DFT results

At the r2SCAN+D3(BJ)-ATM level, Lu3La5Si8O28 [P1] shows a calculated band gap of 5.24 eV. At the DFT (LDA) level, the (100) surface of Rb2AgCl7 [C2/m] (10.0 Å film) (remark: doubtful: it includes the strain energy of another functional's geometry) shows a surface formation energy of 0.19 J m⁻². At the TM level, the (100) surface of Ti3MoGa2 [Cmmm] (8.5 Å film) shows a vacuum work function of 4.54 eV. At the EAM (force field) level, Al4Cu2Co [Cm] shows a compression modulus of 96 GPa. According to r2SCAN50, NiTeO2 [P1] has a calculated largest gap near E_F of 3.742 eV, a calculated HOMO-LUMO energy gap ΔE_HL of 3.742 eV and a maximum atom-resolved spin moment of 1.762 Bohr magnetons. According to DFT (LDA), Sr2ScTiO6 [Fm-3m] has a DOS near E_F (about ±0.4 eV) of 0.546 states/eV per atom. According to MACE-MPA-0 (machine-learned potential), a Ga-on-Al substitution (site 3 of 4) in Al6PAs5 [Cm] (1 in 18) has an energy of substitution of 0.29 eV. At the DFT (r2SCAN) level, the (110) Au5SrBa4 surface [P4/mmm] (5.5 Å film) shows a vacuum work function of 2.18 eV. According to DFT (PBEsol), the (10-11) surface of SrAg2Te2 [P-3m1] (3.5 Å film) has an E_vac − E_CBM of 3.21 eV. According to DFT (PBEsol), Cr substituting for Ti in B2 TiCo [Pm-3m] (1 in 16) has a DOS near E_F (about ±0.4 eV) of 1.078 states/eV per atom, a spin polarisation near the Fermi level of 13.39 %, a total spin moment m_s of the cell of 14.49 Bohr magnetons and a maximum atom-resolved spin moment of 2.500 Bohr magnetons. According to DFT (r2SCAN), Mg2ZnNiO4 [Cmmm] (remark: not the ground state) has a CBM effective mass of 0.93 mₑ. According to DFT (PBEsol), the (001) Pb2RuSrO6 surface [P21/c] (16.6 Å film) has a net magnetic moment μ of 0.13 μB/atom. At the WC level, the (10-10) AuPt2Ba6 surface [P-31m] (6.8 Å film) shows a vacuum work function of 1.21 eV. At the DFT (PBEsol) level, the (100) Al3In2P5 surface [C2] (4.4 Å film) shows an E_vac − E_CBM of 4.04 eV. At the r2SCAN+SOC level, the (100) Na5BrI4 surface [I4/mmm] (9.0 Å film) (remark: doubtful: it includes the strain energy of another functional's geometry) shows a surface formation energy of 0.23 J m⁻². At the hybrid DFT (HSE06) level, a neutral missing In atom in In4La3Ge [I4/mcm] (32-atom cell) shows a DOS near E_F (about ±0.4 eV) of 0.523 states/eV per atom. According to DFT (PBEsol), Fe substituting for Ru in BaRuO3 [P63mc] (16.7% Fe) (remark: doubtful: the cells may be in different spin or electronic states, so their differences needn't come from the stated change) has a DOS near E_F (about ±0.4 eV) of 0.507 states/eV per atom. According to SG4, Ti2Ta3C5 [R-3m] has a DOS near E_F (about ±0.4 eV) of 0.295 states/eV per atom. At the MACE-MPA-0 (machine-learned potential) level, CoMoVTi [F-43m] shows a compression modulus of 194 GPa. According to r2SCAN+rVV10, Ta3Mn3Co3AlGa2 [Imm2] has an alloy formation enthalpy from the F-43m parent compounds TaMnCoGa and TaMnCoAl of -0.878 meV/atom. At the TASK level, HgLiFrSe2 [I-4m2] shows a harmonic mean of the directional hole effective masses of 0.566 mₑ. At the DFT (PBEsol) level, NiAlMo8W2 [P-1] shows an average volume per atom of 15.0 Å³/atom. At the hybrid DFT (HSE06) level, NbAg3S2Se2 [Cmm2] shows a calculated largest gap near E_F of 2.332 eV and a calculated HOMO-LUMO energy gap ΔE_HL of 2.332 eV. At the optB86b-vdW+U+SOC level, Co substituting for B in SrB2PtO6 [R-3] (1 in 8) shows a total spin moment m_s of the cell of 3.988 Bohr magnetons, a maximum atom-resolved spin moment of 3.037 Bohr magnetons and a maximum absolute m_orb over all atomic sites of 0.112 Bohr magnetons. According to hybrid DFT (HSE06), GaPO2S2 [P1] has a calculated largest gap near E_F of 4.315 eV and a calculated HOMO-LUMO energy gap ΔE_HL of 4.315 eV. At the r2SCAN+SOC level, the (001) PtLu2 surface [Pnma] (12.7 Å film) shows a DOS near E_F (about ±0.2 eV) of 0.900 states/eV per atom. At the r2SCAN+SOC level, a neutral missing Au atom in AuRh3La2 [R-3m] (24-atom cell) shows a DOS near E_F (about ±0.4 eV) of 0.656 states/eV per atom. At the DFT (r2SCAN) level, YSi3 [I4/mmm] shows an a of 7.212 Å and a lattice parameter c of 10.85 Å. According to DFT (r2SCAN), the (100) RuSrGe3 surface [I4mm] (6.6 Å film) has a vacuum work function of 3.89 eV. According to DFT (LDA), an atomically thin sheet of ThOI2 [R3m] (4 layers) has a calculated smallest direct gap of 1.374 eV. According to BLYP+D3, Se substituting for Si (site 1 of 2) in alpha-Si3N4 [P31c] (1 in 12) has a calculated largest gap near E_F of 2.600 eV and a calculated HOMO-LUMO energy gap ΔE_HL of 2.600 eV. Measurements on undoped Si3N4 (P31c) find an optical gap of 5.6 eV (powder, diffuse reflectance edge). At the HSE12s level, the (100) surface of RhPt2B [Pmmn] (5.6 Å film) (remark: doubtful: the cells may differ in a second way, such as a distortion that only some of them made, so their differences needn't come from the stated change) shows a DOS near E_F (about ±0.2 eV) of 0.521 states/eV per atom.